{"compound": "TiSi3C4", "space_group": "P-4m2", "method": "GFN1-xTB (tight binding)", "volume [Å³/atom]": 11.3}
{"compound": "alpha-beryllium sulfate", "method": "DFT (PBEsol)", "volume [Å³/atom]": 11.9, "measured": "volume = 11.59 Å³/atom (diffraction)"}
{"compound": "BN", "space_group": "F-43m", "system": "+3% biaxial strain in the (001) plane", "method": "DFT (PBEsol)", "theoretical band gap [eV]": 3.57, "measured": "unstrained BN (cubic, F-43m): band gap = 6.2 eV (indirect)"}
{"compound": "BAl2PAs2", "space_group": "P3m1, no. 156", "method": "DFT (PBEsol)", "density [g/cm³]": 3.575, "mean distance to the nearest neighbour [Å]": 2.236, "lattice constant a [Å]": 3.749, "lattice constant c [Å]": 9.372, "mean distance from the B site to its 4 nearest neighbours [Å]": 2.212}